Computed values

Al2AsGaP2 in I4mm, No. 107 (+1.5% (110) biaxial strain) was studied in MS-PBEl, where its V/N equals 17.5 Å3/atom.
Ge2Rh in Fm-3m, No. 225 was studied in PET-OMat-S (machine-learned potential), where its V/N equals 17.6 Å3/atom.
Within MACE-MPA-0 (machine-learned potential), AgKIn2O2 in Cm is found to have a V/N of 23.9 Å3/atom.
Within PBEsol, BGa2In3Sb6 in P3m1, No. 156 is found to have a V/N of 29.6 Å3/atom.
Within TM, OSc2Y6 in Fm-3m, No. 225 is found to have a V/N of 26.6 Å3/atom.
F6ITl in R-3m, No. 166 was studied in r2SCAN, where its V/N equals 18.8 Å3/atom.
LiO6Ti2Y in R3, No. 146 (+1% uniaxial deformation along [11-20]) was studied in PBEsol, where its V/N equals 10.8 Å3/atom.
Within HSE06, Ag2MgMoSe4 in I-4, No. 82 (remark: not the ground state) is found to have a V/N of 26.6 Å3/atom.
AgMnTiS4 in Imma (+3% biaxial strain in the (001) plane) was studied in r2SCAN, where its V/N equals 19.5 Å3/atom.
Within r2SCAN, Al8As3PSb4 in C2, No. 5 (-1.5% uniaxial deformation along [010]) is found to have a V/N of 25.5 Å3/atom.
Within r2SCAN, Ge4TaZr5 in P4/m, No. 83 (+2% (001) biaxial strain) is found to have a V/N of 19.3 Å3/atom.
Within HSE06+D3(BJ), C20H10N4S2 in P-1, No. 2 (under 1 GPa pressure) (remark: doubtful: the cell isn't fully relaxed) is found to have a V/N of 10.4 Å3/atom.
AuPd12Sn3 in P4/mmm, No. 123 (+2% uniaxial deformation along [001]) was studied in SOGGA, where its V/N equals 15.4 Å3/atom.
NiO6Sr2U in Fm-3m, No. 225 was studied in SevenNet-l3i5 (machine-learned potential), where its V/N equals 13.9 Å3/atom.
Within r2SCAN, HfPt4Sb4Zr2 in I-42m, No. 121 is found to have a V/N of 23.1 Å3/atom.
Within PET-OMat-S+D3(BJ) (machine-learned potential), Cs4Ca4AsPSb2 in Fmm2 is found to have a V/N of 38.3 Å3/atom.
Within HISS, AuGa12PtSr2 in I4/mmm, No. 139 (+3% (100) biaxial strain) is found to have a V/N of 20.3 Å3/atom.
Within r2SCAN+rVV10, CoNiTa in Cmcm, No. 63 is found to have a V/N of 12.6 Å3/atom.
Within MACE-MPA-0 (machine-learned potential), O10SnTaZr3 in R3m, No. 160 is found to have a V/N of 11.5 Å3/atom.
Nb2Pd3Pt in Pmm2, No. 25 (-0.75% (100) biaxial strain) was studied in PBEsol, where its V/N equals 15.2 Å3/atom.
Within r2SCAN+D3(BJ), zinc monoselenide (ZnSe) in R-3m, No. 166 is found to have a V/N of 24.8 Å3/atom. Experiment gives ZnSe (F-43m) a volume of 22.76 Å³/atom (diffraction).
Li2HfZr3N6 in Cm was studied in r2SCAN, where its V/N equals 11.8 Å3/atom.
Pd4PtRuSi3 in Amm2, No. 38 was studied in N12, where its V/N equals 14.0 Å3/atom.
As6In7N in R3m, No. 160 (+1.6% (0001) biaxial strain) was studied in PBEsol, where its V/N equals 26.9 Å3/atom.